Cd2WGeO6 (R3) by DFT-PBEsol → calculated density 7.171 g/cm3, average nearest-neighbor distance 1.962 Å, lattice parameter along the a axis 5.411 Å, lattice parameter c 15.82 Å, average W-site bond length (6 nearest neighbors) 1.967 Å
zinc-blende SiGe by PBE0@PBE → theoretical band gap E_g 1.70 eV [experiment: Si0.5Ge0.5 (alloy, amorphous): optical gap 1.45 eV (film, hydrogenated a-Si,Ge:H, about 50 at.% Ge, glow discharge, Tauc plot)]
ZnCdS2 (No. 115) by PW91 (remark: without LO-TO splitting) → highest Γ-point phonon frequency 292 cm^-1
layered perovskite RuSr2O4, biaxial ε_∥ = -1.6%, (001) plane by SevenNet-l3i5 (machine-learned potential) → E_strained − E_unstrained 4.106 meV per atom, mean in-plane normal stress in the tension-positive convention -3.166 GPa
CaCO3 (No. 62) by DFT (LDA) → theoretical band gap E_g 4.61 eV
MoWSe4 (No. 164), biaxial ε_∥ = +1%, (0001) plane by GFN1-xTB (tight binding) → cell volume per atom 19.7 Å3/atom
orthorhombic perovskite NbRbO3, uniaxial strain ε = -1.2% along [001] by AM05 → theoretical min. direct gap 2.838 eV
MgCdZn2S4 (P3m1) by DFT-PBEsol → theoretical min. direct gap 1.775 eV
CrTi2HfN4 (Pmmm), +1% biaxial strain in the (001) plane by DFT-PBEsol → lattice parameter along the a axis 3.056 Å, cell length b 4.338 Å, lattice parameter c 5.919 Å, calculated density 8.090 g/cm3, average nearest-neighbor distance 2.095 Å, shortest Ti nearest-neighbour distance 2.069 Å
Mg2SSe (No. 160) by HSE06@PBE → theoretical min. direct gap 3.659 eV
Pb2LiO6I (No. 225), biaxial ε_∥ = -1.5%, (111) plane by DFT-PBE → lattice parameter along the a axis 8.031 Å, calculated density 8.266 g/cm3, average nearest-neighbor distance 2.104 Å, shortest O nearest-neighbour distance 1.899 Å, longest O–neighbour distance in the first coordination sphere 2.116 Å, out-of-plane strain ε_⊥ for the (111) orientation 1.119 %
Al2Ga2InSb5 (No. 44), biaxial ε_∥ = +2%, (100) plane by PBE+D3(BJ) → cell volume per atom 31.4 Å3/atom
TiPbNAs (No. 156) by DFT-PBE → density of electronic states g(E) within roughly 0.2 eV on either side of the Fermi level 0.456 states/eV per atom, average band velocity magnitude at E_F 6.860 10⁵ m/s
Cd3Ni4Ge3 (No. 10), 15 GPa by DFT-r2SCAN → density of electronic states g(E) within roughly 0.2 eV on either side of the Fermi level 0.296 states/eV per atom
Sc3Al2GaN6 (C2/m) by DFT-HSE06 → theoretical band gap E_g 1.89 eV
Ta2Se5 (No. 65), 1.5 GPa by DFT-PBE → longest Ta–neighbour distance in the first coordination sphere 2.649 Å, relative volume change -2.506 %
Ni3CoSi4 (No. 6), (010) plane strained biaxially by +4.5%, remaining dimensions unchanged by DFT-PBE → average nearest-neighbor distance 2.341 Å, shortest Ni nearest-neighbour distance 2.337 Å, longest Ni–neighbour distance in the first coordination sphere 2.837 Å
Fe2Rb4O5 (No. 15) by PBE+U → highest spin moment of any atom 4.110 Bohr magnetons
LiLuH2F2 (No. 160), 8 GPa by DFT (LDA) → theoretical band gap E_g 3.22 eV
Sn2NiAg5 (No. 25), uniaxial strain ε = +1.6% along [001] by DFT (LDA) → lattice parameter along the a axis 4.560 Å, cell length b 5.653 Å, lattice parameter c 5.185 Å, calculated density 10.38 g/cm3, average nearest-neighbor distance 2.755 Å, shortest Sn nearest-neighbour distance 2.677 Å
SnGeBi4Se8, free-standing 2D crystal by r2SCAN+rVV10 (remark: doubtful) → conduction band minimum below the vacuum level 5.72 eV
TaSbO5 (P2/m), +2.4% biaxial strain in the (001) plane by DFT-PBE (remark: doubtful: the gap is so narrow that the bands may be inverted) → electron effective mass m* 0.25 m_0
Ta2Hf (No. 227), fixed HfV2 cell by DFT-PBE → density of states at the Fermi level 1.635 states/eV per atom
GeSi2 (No. 12), (001) plane strained biaxially by -4.5%, remaining dimensions unchanged by DFT-PBEsol → average nearest-neighbor distance 2.298 Å, shortest Ge nearest-neighbour distance 2.322 Å, longest Ge–neighbour distance in the first coordination sphere 2.355 Å
GaInCu2O4 (No. 164) by SevenNet-0 (machine-learned potential) (remark: without LO-TO splitting) → highest Γ-point phonon frequency 719 cm^-1
Ga2In2S3Se (No. 6) by PET-MAD-S 1.6 (machine-learned potential) → cell volume per atom 23.9 Å3/atom
Ga3Ge2 (No. 127) by PET-OMat-S (machine-learned potential) → compression modulus 51 GPa
TlCsClF2 (No. 44) by r2SCAN+D3(BJ) → theoretical min. direct gap 3.174 eV
MgI2 (No. 166), (0001) plane strained biaxially by -2.4%, remaining dimensions unchanged by PBE+D3(BJ) (remark: without LO-TO splitting) → highest Γ-point phonon frequency 283 cm^-1
ZnMgSe2 (No. 160) by PW91 (remark: doubtful: it includes the strain energy of another functional's geometry) → E_form -0.98 eV atom⁻¹
Ga2TeSe (No. 156) by r2SCAN+D3(BJ) → electron effective mass m* 0.11 m_0
half-Heusler MgCuSb (F-43m), +1.5% biaxial strain in the (001) plane by PET-MAD-S 1.6 (machine-learned potential) → cell volume per atom 20.0 Å3/atom [experiment: unstrained MgCuSb (F-43m): volume 19.55 Å³/atom (diffraction)]